DFT results

1. omega-Ta in P6/mmm: r²SCAN (remark: without LO-TO splitting) highest optical phonon frequency at Γ 153 cm⁻¹
2. InAlN$_{2}$ in P3m1, -4.5% strain along the [0001] axis, no transverse cell relaxation: GGA-PBEsol (remark: without LO-TO splitting) highest optical phonon frequency at Γ 758 cm⁻¹
3. Al$_{4}$As$_{3}$P in P-43m: r²SCAN+D3(BJ) (remark: without LO-TO splitting) highest optical phonon frequency at Γ 408 cm⁻¹
4. Hf$_{3}$MoN$_{4}$ in Cmmm: PET-MAD-S 1.6 (machine-learned potential) (remark: without LO-TO splitting) highest optical phonon frequency at Γ 551 cm⁻¹
5. rock-salt VC in Fm-3m: optB86b-vdW (remark: without LO-TO splitting) highest optical phonon frequency at Γ 556 cm⁻¹
6. InAlPSb in Pmm2, +1% biaxial strain in the (001) plane: GGA-PBE (remark: without LO-TO splitting) highest optical phonon frequency at Γ 341 cm⁻¹
7. Sr$_{2}$ScTaO$_{6}$ in C2/c, (001)-plane biaxial strain: +0.5%: GGA-PBEsol (remark: without LO-TO splitting) highest optical phonon frequency at Γ 821 cm⁻¹
8. WNi in P4/mmm, (001)-plane biaxial strain: -1.6%: CHGNet 0.3.0 (machine-learned potential) (remark: without LO-TO splitting) highest optical phonon frequency at Γ 171 cm⁻¹
9. Ga$_{4}$Al$_{2}$N$_{3}$As$_{3}$ in P3m1: PET-MAD-S 1.6 (machine-learned potential) (remark: without LO-TO splitting) highest optical phonon frequency at Γ 753 cm⁻¹
10. brucite MgH$_{2}$O$_{2}$ in P-3m1: PBE+D3(BJ) (remark: without LO-TO splitting) highest optical phonon frequency at Γ 3749 cm⁻¹ [measured: highest zone-centre phonon 3698 cm⁻¹ (brucite, A2u O-H stretching mode, IR-active)]
11. Hg$_{3}$BN$_{3}$ in P4/mmm: GGA-PBEsol (remark: without LO-TO splitting) highest optical phonon frequency at Γ 1598 cm⁻¹
12. PtAsF, 2D sheet: GGA-PBEsol (remark: without LO-TO splitting) highest optical phonon frequency at Γ 343 cm⁻¹
13. GaAs in P63mc, on the lattice of GaP: PET-OMat-S (machine-learned potential) (remark: without LO-TO splitting) highest optical phonon frequency at Γ 293 cm⁻¹ [measured: GaAs (P63mc): highest zone-centre phonon 267 cm⁻¹ (nanostructure, Raman scattering at room temperature)]
14. zinc-blende gallium(III) antimonide in F-43m, (001)-plane biaxial strain: -1%: GGA-PBE (remark: without LO-TO splitting) highest optical phonon frequency at Γ 213 cm⁻¹ [measured: unstrained GaSb (zinc blende, F-43m): highest zone-centre phonon 225.6 cm⁻¹ (Raman scattering)]
15. cubic K3Bi in Fm-3m, +2% uniaxial strain along [110], other dimensions held: GGA-PBEsol (remark: without LO-TO splitting) highest optical phonon frequency at Γ 111 cm⁻¹
16. zirconium(IV) silicate in F-43m, (110)-plane biaxial strain: -0.5%: LDA (remark: without LO-TO splitting) highest optical phonon frequency at Γ 1067 cm⁻¹ [measured: unstrained ZrSiO4 (zircon, tetragonal, I41/amd): highest zone-centre phonon 1008 cm⁻¹ (Raman spectroscopy)]